We ran vdW-DF3-opt2 on hexagonal tantalum diboride and found that its longitudinal sound speed is 6.85 km s⁻¹, its transverse sound velocity v_t is 4.02 km s⁻¹ and its θ_Debye is 633 K. In the lab, it shows a Debye temperature of 545 K.

When C15 V₂Ta is calculated with SCAN, the spin moment at the Ta site is 0.00 μ_B and the spin moment at the V site is 0.00 μ_B.

We ran SCAN on Nb₂K₃AsSe₁₁ (Cc) and found that its ΔH_f is -0.84 eV/atom.

We ran GGA-PBEsol on Mn5Si3-type Zr₅Si₃ (P6₃/mcm) and found that its lattice constant a is 7.936 Å and its unit cell dimension c is 5.511 Å. In experiments on it, a = 7.87, c = 5.547 Å (impurity-stabilised (C, N, B or O)).

When strontiofluorite (strontium fluoride) is calculated with B3LYP, the C33 is 121 GPa, the C44 is 30.1 GPa and the C66 is 30.1 GPa. As measured, SrF2 (Fm-3m) has a C44 of 31.28 GPa (fluorite, single crystal, 300 K, ultrasonic).

When orthorhombic lead hafnate (Pbam) is calculated with PBE+D3, the rigidity modulus μ of the isotropic aggregate is 74.9 GPa, the orientation-averaged Young's modulus is 188 GPa, the Poisson coefficient ν in the isotropic approximation is 0.257, the C11 is 200 GPa, the C12 is 86.5 GPa and the C13 is 59.0 GPa.

We ran HSEsol on tetragonal strontium carbide (I4/mmm) and found that its computed min. direct gap is 3.66 eV.

We ran r²SCAN+D4 on Mn5Si3-type Y₅Si₃ and found that its ΔH_f is -0.79 eV/atom.

When zircon-type scandium phosphate is calculated with r²SCAN0 (remark: without LO-TO splitting), the highest optical phonon frequency at Γ is 1124 1/cm.

When spinel Sn3N4 (Fd-3m) is calculated with r²SCAN, the atomic volume is 13.2 Å³/atom.

When K₂Mn(SO₄)₂·2H₂O (P1̄) is calculated with AM05, the atomic volume is 12.3 Å³/atom. In experiments on it, the volume is 11.94 Å³/atom (diffraction).

We ran HSEsol on rutile manganese(II) fluoride (P4₂/mnm) and found that its C33 is 177 GPa, its C44 is 30.0 GPa and its C66 is 75.1 GPa. Experiment gives it a C33 of 162.8 GPa (rutile, single crystal, ultrasonic light diffraction), a C44 of 30.9 GPa (rutile, single crystal, resonance frequency) and a C66 of 72.08 GPa (rutile, single crystal, 300 K, ultrasonic velocity).

We ran PBE+U on Al₂Co₃Si₃O₁₂ garnet and found that its rigidity modulus μ of the isotropic aggregate is 80.0 GPa, its orientation-averaged Young's modulus is 206 GPa, its Poisson coefficient ν in the isotropic approximation is 0.288, its C11 is 274 GPa, its C12 is 107 GPa and its C13 is 107 GPa.

When Sn₂Ga₂S₅ (Pna2₁) is calculated with r²SCAN, the ΔH_f is -0.69 eV/atom.

We ran HSEsol on Nb₂Mn₄O₉ (P3̄c1) and found that its computed min. direct gap is 3.48 eV.

When hydrogen trititanate (C2/m) is calculated with r²SCAN0, the computed bandgap energy is 6.00 eV. In the lab, Ti3O5(OH)2 (layered trititanate, C2/m) shows a band gap of 3.65 eV (nanostructure, UV-vis diffuse reflectance).

We ran AM05 on NiLuSi₃ (Cmmm) and found that its atomic volume is 15.3 Å³/atom.

When In₃CuK₂Se₆ (C2/c) is calculated with B3LYP, the lattice constant a is 11.781 Å, the unit-cell parameter b is 11.834 Å, the unit cell dimension c is 21.932 Å and the β is 97.84 degrees.

We ran HSEsol on Cr2GaC (P63/mmc) and found that its atomic volume is 11.8 Å³/atom.

We ran AM05 on antifluorite potassium oxide and found that its atomic volume is 21.8 Å³/atom. In the lab, it shows a volume of 22.22 Å³/atom (diffraction).

When hexagonal lanthanum oxide is calculated with r²SCAN, Reuss's bound at 300 K, the bulk modulus B_0 is 111 GPa. Experimentally, it has a bulk modulus of 102 GPa (powder, high-pressure X-ray diffraction).

We ran PBE0 on Os₂RbO₆ β-pyrochlore and found that its net spin moment is 0.01 μB per atom.

We ran optB86b-vdW on Tl2SnS3 (C2/m) and found that its lattice constant a is 22.989 Å, its unit-cell parameter b is 3.876 Å, its unit cell dimension c is 7.380 Å and its β is 93.90 degrees.

When VAg₂I₃O₁₁ (Pbca) is calculated with r²SCAN+D4, the ΔH_f is -0.78 eV/atom.